Computed values

LaYAl2O6 (space group P4/mmm), at 2.5 GPa; DFT (PBE); cell parameter a: 3.755 Å; lattice parameter c: 7.506 Å; volumetric mass density: 5.928 g/cm^3; average nearest-neighbor distance: 2.021 Å; minimum first-shell distance around La: 2.655 Å; longest center-to-vertex distance in the La coordination polyhedron: 2.694 Å
YSc3InN5 (space group I4mm); DFT (PBEsol); cell parameter a: 3.258 Å; lattice parameter c: 22.93 Å; volumetric mass density: 5.575 g/cm^3; average nearest-neighbor distance: 2.236 Å
chromium(II,III) fluoride (Cr<sub>2</sub>F<sub>5</sub>) (space group C2/c), uniaxial strain ε = -2.25% along [010]; DFT (PBE); cell parameter a: 8.082 Å; lattice parameter b: 7.348 Å; lattice parameter c: 7.228 Å; volumetric mass density: 3.613 g/cm^3; average nearest-neighbor distance: 1.933 Å; minimum first-shell distance around Cr: 1.908 Å; vs experiment: Cr2F5 (C2/c): a = 7.753, b = 7.523, c = 7.448 Å (2 K, neutron powder diffraction, on the paper's own axes)
BaMgC2O6 (space group R-3c), at 8 GPa; DFT (PBE); cell parameter a: 4.992 Å; lattice parameter c: 31.80 Å; volumetric mass density: 4.088 g/cm^3; average nearest-neighbor distance: 1.507 Å; minimum first-shell distance around O: 1.289 Å; longest center-to-vertex distance in the O coordination polyhedron: 1.289 Å; vs experiment: BaMgC2O6 (R-3c) at ambient pressure: a = 5.021, c = 33.581 Å (single crystal, 293 K, single-crystal X-ray diffraction); BaMgC2O6 (norsethite) at ambient pressure: density 3.838 g/cm³ (298 K, X-ray cell volume)
strontium aluminum tantalate (Sr<sub>2</sub>AlTaO<sub>6</sub>) (space group P4/mmm), biaxial ε<sub>∥</sub> = +1.5%, (110) plane; r2SCAN meta-GGA; cell parameter a: 3.944 Å; lattice parameter c: 7.930 Å; volumetric mass density: 6.452 g/cm^3; average nearest-neighbor distance: 2.101 Å; minimum first-shell distance around Ta: 1.972 Å; longest center-to-vertex distance in the Ta coordination polyhedron: 1.978 Å
FeO<sub>7</sub>Sr<sub>3</sub>W (space group I4mm); DFT (PBE); cell parameter a: 3.920 Å; lattice parameter c: 21.54 Å; volumetric mass density: 6.166 g/cm^3; average nearest-neighbor distance: 2.103 Å; minimum first-shell distance around O: 1.874 Å; longest center-to-vertex distance in the O coordination polyhedron: 2.050 Å
Co6ZrSiGe5 (space group P-6m2); DFT (PBEsol); cell parameter a: 4.979 Å; lattice parameter c: 7.657 Å; volumetric mass density: 8.445 g/cm^3; average nearest-neighbor distance: 2.405 Å
Chevrel-phase Mo6InSe8 (space group R-3), +2% biaxial strain in the (0001) plane; DFT (PBEsol); cell parameter a: 9.619 Å; lattice parameter c: 11.77 Å; volumetric mass density: 6.983 g/cm^3; average nearest-neighbor distance: 2.546 Å; minimum first-shell distance around Se: 2.500 Å; longest center-to-vertex distance in the Se coordination polyhedron: 2.712 Å